When HfSrO3 (Cmcm) is calculated with PET-OMat-S (machine-learned potential), the energy difference ΔE with respect to the I4/mcm phase is -1.48 meV atom⁻¹.

We ran PBE on LiNbO3-type SnZnO3 and found that its enthalpy of formation is -1.39 eV atom⁻¹.

When Pb2SnTiO6 (P4/mmm) is calculated with PBEsol, the cell length a is 4.006 angstrom, the c is 7.962 angstrom, the volumetric mass density is 8.800 g/cm^3 and the avg. NN distance rNN is 2.132 angstrom.

When ScBiAl2O6 (R3) (on the lattice of ScBiFe2O6) is calculated with PBE, the avg. NN distance rNN is 1.996 angstrom and the average distance from the Al site to the atoms in its nearest-neighbour shell is 1.987 angstrom.

We ran rVV10 on Ta2Si4C5 (R-3m) and found that its mean atomic volume is 11.6 Å^3/atom.

When VTaO5 (C2/m) is calculated with PBE, the calculated smallest direct gap is 1.253 eV.

When HfTaTi2Si4 (Pmmm) (at 12 GPa) is calculated with PET-OMat-S (machine-learned potential), the mean atomic volume is 14.6 Å^3/atom.

When WSTe (P-6m2) (uniaxially strained by +1% along [1-100]) is calculated with PBE+D3(BJ), the energy relative to the unstrained structure is 0.877 meV atom⁻¹ and the axial stress under uniaxial loading (tensile positive) is 1.531 GPa.

We ran PBE on LiRuIn2 (Fm-3m) (+3% biaxial strain in the (110) plane) (remark: doubtful: the differences between the cells may be largely numerical noise or rounding; without LO-TO splitting) and found that its maximum zone-center phonon frequency (no LO-TO splitting) is 345 cm-1.

We ran PBE+D3(BJ) on Sb2Te3 (R-3m) and found that its C44 is 38.85 GPa and its Poisson's ratio νH in the Hill approximation is 0.232.

We ran LDA on NiPtRu2 (P3m1) (remark: doubtful: the k-mesh, or the interpolation on it, may be too coarse) and found that its mean density of states in a window of roughly ±0.2 eV centred on EF is 1.275 states/eV per atom.

We ran LDA on δ2-MoN and found that its cell length a is 2.817 angstrom, its c is 5.624 angstrom, its volumetric mass density is 9.451 g/cm^3 and its avg. NN distance rNN is 2.150 angstrom. When MoN (hexagonal) is measured, the density is 9.2 g/cm³ (298 K).

When TiNbHf2O8 (I-42m) is calculated with r2SCAN (remark: doubtful), the hole effective mass (harmonic mean over directions) is 4.126 m₀.

When Pb4Zr2Sb2O13 (Imm2) (-1.2% uniaxial strain along [100]) is calculated with PBEsol (remark: doubtful), the hole effective mass (harmonic mean over directions) is 0.890 m₀.

When one-dimensional long-period superstructure Cu3Pd (P4/mmm) is calculated with PBEsol, the mean atomic volume is 12.2 Å^3/atom. In experiments on Cu3Pd (P4mm), the volume is 12.61 Å³/atom (diffraction).

We ran PBE on AgAlSSe (R3m) (+1.5% biaxial strain in the (0001) plane) and found that its mean atomic volume is 24.6 Å^3/atom.

We ran rigid-ion Morse (force field) on ordered Ba0.5Sr0.5O (R-3m) (+1.5% [0001]/[11-20] shear strain) and found that its energy relative to the unstrained structure is 0.674 meV atom⁻¹ and its shear stress τ is 0.766 GPa.

We ran PBEsol on Cu2Co (I4/mmm) (biaxially strained by +2% in the (110) plane) and found that its mean density of states in a window of roughly ±0.2 eV centred on EF is 0.793 states/eV per atom, its average electron speed at the Fermi level is 3.606 10⁵ m/s, its spin polarisation of the electronic states near the Fermi level is -60.46 %, its maximum local spin moment is 1.615 μ_B, its energy relative to the unstrained structure is 2.730 meV atom⁻¹ and its average in-plane stress (tensile positive) is 2.058 GPa.

We ran r2SCAN on Ni3CoB2 (Fmm2) and found that its magnetic moment is 0.26 μB/atom.

When hexagonal WO3 (P6/mmm) (+1% uniaxial strain along [11-20]) is calculated with GLLB-SC, the calculated smallest direct gap is 2.689 eV. As measured, unstrained WO3 (P21/c) has a smallest direct gap of 3.5 eV (direct optical gap, photoelectrochemical).

We ran PBEsol on cubic RuCaO3 (remark: not the ground state) and found that its mean density of states in a window of roughly ±0.2 eV centred on EF is 0.517 states/eV per atom, its spin polarisation of the electronic states near the Fermi level is 6.57 % and its maximum local spin moment is 1.150 μ_B.

We ran PBE on HfTi3N4 (P4/mmm) (-1.5% biaxial strain in the (100) plane) and found that its c is 8.528 angstrom, its volumetric mass density is 7.831 g/cm^3, its avg. NN distance rNN is 2.085 angstrom, its shortest Ti nearest-neighbour distance is 2.028 angstrom, its largest Ti–ligand distance in the first coordination shell is 2.236 angstrom and its perpendicular strain ε⊥ along the (100) normal is 0.936 %.

When an atomically thin sheet of CoCr3S4Br4 (uniaxial ε = +1.2% along the shortest lattice translation) is calculated with PBEsol, the work function φ is 5.78 eV.

We ran PBEsol on FeSi-type CoGe and found that its magnetic moment is 0.00 μB/atom.

When NiW (R-3m) is calculated with EAM (force field), the lowest zone-center optical phonon frequency (negative if imaginary) is 101.7 cm-1.

When ordered RbCl0.5Br0.5 (P4mm) is calculated with AM05 (remark: doubtful: it includes the strain energy of another functional's geometry), the enthalpy of formation is -1.78 eV atom⁻¹.

When ordered In0.5Al0.5N (P3m1) (at the lattice parameters of GaAlN2) is calculated with PBE, the calculated bandgap energy is 0.84 eV. Measurements on In0.5Al0.5N (alloy, wurtzite, P63mc) find an optical gap of 2.56 eV (film, sputtered on sapphire, degenerate n-type 10^20-10^21 cm-3, Burstein-Moss shifted).

When Ge6SSe3Te2 (Cm) is calculated with r2SCAN, the ΘD (elastic) is 223.0 K.

We ran SevenNet-l3i5 (machine-learned potential) on perovskite NiCaH3 and found that its mean atomic volume is 8.8 Å^3/atom. In experiments on it, the volume is 8.96 Å³/atom (diffraction).

We ran PBE on Pb4SnSe5 (I4/mmm) and found that its cell length a is 4.376 angstrom, its c is 30.95 angstrom, its volumetric mass density is 7.522 g/cm^3, its avg. NN distance rNN is 3.071 angstrom, its shortest Se nearest-neighbour distance is 3.036 angstrom and its largest Se–ligand distance in the first coordination shell is 3.142 angstrom.

We ran r2SCAN on NaLiNb2O6 (R3) (-1% biaxial strain in the (0001) plane) and found that its electron effective mass m* is 1.23 m₀.

We ran PBEsol on CoRu3 (Imm2) (uniaxially strained by -1.5% along [010]) and found that its mean atomic volume is 12.5 Å^3/atom.